First-principles data

With r2SCAN+SOC, we obtain for neutral W on the Ti site in Ti1 W6 (space group R$\bar{3}$m, No. 166) (28-atom cell) a near-Fermi-level density of states (DOS, window half-width ≈ 0.4 eV) of 0.390 states/eV per atom.
With r2SCAN, we obtain for rock salt CdTe (space group Fm$\bar{3}$m, No. 225) a Poisson's ratio (Voigt–Reuss–Hill average) of 0.317, a polycrystalline P-wave velocity of 3.445 km s⁻¹, a S-wave velocity of the polycrystalline material of 1.784 km s⁻¹ and a Debye temperature from elastic constants of 195.3 K. Experimentally, CdTe (sphalerite, F-43m) has a Debye temperature of 158 K (best fit to thermal property data). Experimentally, CdTe (zincblende, F-43m) has a Poisson's ratio of 0.41, a longitudinal speed of sound of 3.4 km/s (300 K) and a transverse speed of sound of 1.7 km/s (300 K).
Calculations on Rh3Pt13 (space group Amm2) with r2SCAN yield a cell parameter a of 7.838 Å, a lattice parameter b of 7.844 Å and a cell length c of 7.832 Å.
With HSE06, we obtain for SbGaS2Te (space group Cc) a calculated energy gap of 1.63 eV.
Calculations on neutral Zr on the Pt site (next to 6 Te) in Pt2 S2 Te4 Zr1 (space group P3m1, No. 156) (36-atom cell) with MS0 yield a near-Fermi-level density of states (DOS, window half-width ≈ 0.4 eV) of 0.318 states/eV per atom.
With TM, we obtain for double perovskite Ba2CdWO6 (space group Fm-3m) a calculated largest eigenvalue gap in the neighborhood of the Fermi level of 3.153 eV and a calculated occupied-unoccupied gap of 3.153 eV.
Calculations on InP (space group P42/mnm) with r2SCAN yield a cell volume per atom of 27.1 Å^3/atom. Measurements on InP (F-43m) find a volume of 25.03 Å³/atom (diffraction).
Calculations on the (11-20) surface of B5SbAs4 (space group R3m) (3.4 Å film) with PBEsol yield an ionisation energy of 5.26 eV.
With r2SCAN+rVV10, we obtain for a neutral S vacancy defect (site 2 of 3) in S3 Se5 Ta2 W2 (space group P3m1, No. 156) (36-atom cell, from the pure elements) a formation energy of 4.04 eV.
Calculations on Ga substituting for Sn in chalcopyrite CdSnAs2 (space group I-42d) (1 in 8) with r2SCAN yield a cell parameter a of 6.093 Å, a cell length c of 12.04 Å, a mean dopant–neighbour distance over the 4 closest atoms of 2.472 Å and a relative change in mean atomic volume of -1.684 %.
Calculations on a neutral Co vacancy in CoNi3Cu4 (space group P4mm) (32-atom cell, from the pure elements) with MACE-MPA-0 (machine-learned potential) yield a formation energy of 1.22 eV.
Calculations on Ge1 Se6 Sn5 (space group C2/m, No. 12) with MACE-MPA-0 (machine-learned potential) yield a formation energy of -0.39 eV per atom.
With HSE06, we obtain for Al2 Ga2 La3 (space group Immm, No. 71) an incompressibility of 54 GPa.
Calculations on NbW3S6Se2 (space group P-6m2) with rev-vdW-DF2 yield a near-Fermi-level density of states (DOS, window half-width ≈ 0.4 eV) of 0.230 states/eV per atom.
Calculations on Ir at the Rh position in Cu4 Rh1 Ta1 (space group F$\bar{4}$3m, No. 216) (1 in 4) with r2SCAN yield a cell parameter a of 6.706 Å, a mean dopant–neighbour distance over the 16 closest atoms of 2.811 Å and a relative change in mean atomic volume of -0.022 %.
With PBEsol, we obtain for Cd at the Al position in orthorhombic GdAlO$_{3}$ (12.5% Cd) a cell parameter a of 5.441 Å, a lattice parameter b of 7.499 Å, a cell length c of 5.270 Å, a mean dopant–neighbour distance over the 6 closest atoms of 2.141 Å and a relative change in mean atomic volume of 4.275 %.
Calculations on Te at the Sb position in Ba1 Mg2 Sb2 (space group C2/c, No. 15) (1 in 16) with GAM (remark: doubtful: it includes the strain energy of another functional's geometry) yield a ΔE$_{sub}$ of -0.24 eV.
Calculations on a Ba1 In2 Pd1 Pt1(100) slab (space group P4/nmm, No. 129) (4.7 Å film) with HSE06 (remark: doubtful: it includes the strain energy of another functional's geometry) yield a surface energy σ of 0.64 J m⁻².
Calculations on an alpha-Mg$_{2}$C$_{3}$(001) slab (3.7 Å film) with HISS yield an electron affinity χ of 1.96 eV.
With HSE06, we obtain for Mg1 O6 Zn5 (space group P2, No. 3) a calculated largest eigenvalue gap in the neighborhood of the Fermi level of 2.808 eV and a calculated occupied-unoccupied gap of 2.808 eV.
Calculations on Ag2 Al2 S3 Se1 (space group C2, No. 5) with HSE06 yield an average distance between S and its 4 nearest neighbours of 2.420 Å and an average distance between Se and its 4 nearest neighbours of 2.528 Å.
Calculations on K at the Sr position (next to 6 Ba and 8 Sr) in Ba3 Sr4 (space group I4/mmm, No. 139) (1 in 20) with r2SCAN yield a near-Fermi-level density of states (DOS, window half-width ≈ 0.4 eV) of 1.410 states/eV per atom.
Calculations on Cd at the vanadium position in Mg1 O3 V1 (space group Cmcm, No. 63) (1 in 8) with DD-RSH-CAM yield a calculated largest eigenvalue gap in the neighborhood of the Fermi level of 5.475 eV, a calculated occupied-unoccupied gap of 5.475 eV, a net spin magnetic moment per cell of 5 Bohr magnetons and a maximum local spin moment of 0.835 Bohr magnetons.
With LDA, we obtain for the (010) surface of Ga3AlN2As2 (space group Cm) (3.5 Å film) an ionisation energy of 5.43 eV.